DFT results

We ran Stillinger-Weber (force field) on Cd8SeSTe6 [Cm] and found that its bulk modulus is 46 GPa. When Ti4Ta2MoWSi8 [Amm2] is calculated with SCAN, the mean density of states in a window of roughly ±0.4 eV centred on EF is 0.444 states/eV per atom. As measured, bulk As2Se3 (amorphous) has an optical gap of 1.7 eV (optical absorption edge). We ran PBE0@PBE on a sheet of As2Se3 [C2/m] (4 layers) and found that its calculated band-gap energy is 1.65 eV. Measurements on bulk Ge2SeS (alloy, Pnma) find a smallest direct gap of 1.38 eV (polarised absorption and photoreflectance). We ran HSE06@PBE on a sheet of Ge2SeS [Pmc21] (3 layers) and found that its calculated Eg^dir is 1.640 eV. When the (110) surface of VNbO4 [I41md] (4.7 Å film) is calculated with PBE+U, the magnetic moment is 0.33 μB per atom. As measured, ZnTe (F-43m) has a volume of 28.22 Å³/atom (diffraction). When zinc-blende ZnTe is calculated with PET-OMAD-S (machine-learned potential), the cell volume per atom is 28.0 Å³ per atom. We ran MACE-MPA-0 (machine-learned potential) on a neutral selenium vacancy defect (next to 3 W) in WNbSe4 [P-6m2] (24-atom supercell, referenced to the pure elements) (remark: doubtful: it includes the strain energy of another functional's geometry) and found that its ΔEf is 2.88 eV. When a thin film exposing the (010) face of ZrO2 (thickness ~8 Å, W replacing the outermost Zr atoms) is calculated with DFT (PBEsol), the CBM depth below vacuum is 4.13 eV. When GaIn3Se2S2 [P3m1] is calculated with PBEsol+D3(BJ) (remark: doubtful: it includes the strain energy of another functional's geometry), the enthalpy of mixing ΔH_mix from the P-6m2 end members In2SeS and Ga2SeS is 25.39 meV atom⁻¹. We ran DFT (LDA) on the (110) surface of NiCu5 [C2/m] (9.8 Å film) and found that its mean density of states in a window of roughly ±0.2 eV centred on EF is 0.379 states/eV per atom. When the (100) face of TaAsP [C2/m] (4.0 Å thin film) is calculated with DFT (PBEsol), the workfunction is 5.19 eV. When the (10-10) face of Al3Ni2Co [P-3m1] (17.5 Å thin film) is calculated with DFT (PBE) (remark: doubtful: it includes the strain energy of another functional's geometry), the surface energy γ is 2.13 J/m². When the (11-20) face of AlYO3 [R-3c] (5.3 Å thin film) is calculated with HSE06@PBE, the CBM depth below vacuum is 1.97 eV. We ran DFT (PBE) on neutral tin on the zinc site in SnZnCTe [R3m] (calculated in a cell of 28 atoms) and found that its mean density of states in a window of roughly ±0.4 eV centred on EF is 0.217 states/eV per atom. We ran PET-MAD-S 1.6 (machine-learned potential) on a nitrogen-on-carbon substitution in Ti2CO [R-3m] (on 1 of 7 sublattice sites) and found that its energy of substitution is -1.45 eV. When the (10-10) face of HfSi [P6_3/mmc] (6.5 Å thin film) is calculated with PET-OMat-S (machine-learned potential), the surface energy γ is 1.30 J/m². We ran DFT (PBE) on a phosphorus-on-oxygen substitution (3-fold site) in monoclinic HfO2 [P2_1/c] (on 1 of 16 sublattice sites) and found that its net μ_spin per cell is 1 μB and its maximum spin magnetic moment on a single atom is 0.370 μB. When a chlorine-on-sulfur substitution (next to 3 W) in WNbS4 [P-6m2] (+3% equibiaxial strain parallel to (0001), Cl doping level 6.25%) is calculated with PBE+D3(BJ), the a-axis lattice constant is 3.324 Å, the unit-cell parameter c is 11.81 Å, the average distance from the dopant site to its 3 nearest neighbors is 2.512 Å and the atomic volume change ΔΩ/Ω0 is -0.974 %. When B2TaNbO8 [I-4m2] is calculated with DFT (PBE), the cell volume per atom is 9.1 Å³ per atom. We ran DFT (LDA) on a bismuth-on-silicon substitution in willemite-II Si3N4 (on 1 of 12 sublattice sites) (remark: doubtful: the moment doesn't fit the electron count, so bands are partly filled on this k-mesh) and found that its net μ_spin per cell is 0.849 μB and its maximum spin magnetic moment on a single atom is 0.167 μB. When the (100) face of AlCuAg2 [I-4m2] (5.7 Å thin film) is calculated with EAM (force field), the surface energy γ is 1.14 J/m². When Mg3Zn2CdS3Se3 [P31m] is calculated with DFT (PBEsol), the E_f is -1.02 eV per atom. We ran DFT (PBE) on the (110) face of cubic BAs (5.1 Å thin film) and found that its mean nearest-neighbour distance is 2.054 Å, its vertical distance between the film's topmost and bottommost nuclei is 3.797 Å and its shortest interatomic distance is 2.042 Å. We ran LAK on the (11-20) face of AlGaIn3P5 [R3m] (8.1 Å thin film) (remark: doubtful: it includes the strain energy of another functional's geometry) and found that its surface energy γ is 0.75 J/m². When neutral strontium on the titanium site in tausonite (TiSrO3) (calculated in a cell of 40 atoms) is calculated with DFT (PBEsol) (remark: doubtful), the net μ_spin per cell is 0.132 μB and the maximum spin magnetic moment on a single atom is 0.017 μB. In the lab, MgO (Fm-3m) shows an ionisation energy of 6.7 eV (MIES). We ran DFT (PBE) on the (110) face of rock-salt MgO (9.0 Å thin film) and found that its ionization potential is 4.67 eV. We ran DFT (PBEsol) on cotunnite-type CaH2 and found that its calculated largest eigenvalue gap in the neighborhood of the Fermi level is 2.870 eV and its calculated gap between the highest occupied and lowest unoccupied levels is 2.870 eV. When Nb3TaP4 [Cm] is calculated with DFT (PBEsol), the a-axis lattice constant is 11.79 Å, the b is 3.320 Å, the unit-cell parameter c is 6.624 Å and the lattice parameter β (conventional cell) is 106.3 degrees. We ran LAK on a neutral nitrogen vacancy defect (site 6 of 6) in Al3GaB2N6 [Cm] (36-atom supercell, referenced to the pure elements) (remark: doubtful: it includes the strain energy of another functional's geometry) and found that its ΔEf is 6.11 eV. When SnZn4GeSi2N8 [P1] is calculated with DFT (LDA), the direction-averaged hole mass mh (harmonic mean) is 0.631 m_0. In the lab, TiO2 (anatase, I41/amd) shows a band gap of 3.2 eV. We ran hybrid DFT (HSE06) on baddeleyite-type TiO2 and found that its calculated band-gap energy is 3.80 eV. When the (11-20) face of ferroelectric NbLiO3 (7.7 Å thin film) is calculated with vdW-DF-cx (remark: doubtful: it includes the strain energy of another functional's geometry), the surface energy γ is 1.42 J/m².